Computed values

crystal  space group  theory  volume [Å³ per atom]  experiment
AsB$_{6}$N$_{3}$P$_{2}$  P31m  DFT (PBE)  9.2  -
GeSb2Te4  R3m  r²SCAN+rVV10  31.3  -
Pb4Si4C5Ge3  Pm  DFT (PBEsol)  18.1  -
AgAsAuK$_{4}$Sb  Cm  vdW-DF-C09  29.8  -
ordered Zn$_{0.5}$Cd$_{0.5}$O  P4/mmm  DFT (PBE)  12.0  -
HfTi2N3  I4/mmm  DFT (PBEsol)  10.1  -
BiMnSbTe$_{4}$  R3m  PET-OMat-S+D3(BJ) (machine-learned potential)  30.0  -
Cs2SnI6  Fm-3m  DFT (PBE)  48.6  volume 43.67 Å³/atom (293 K, diffraction)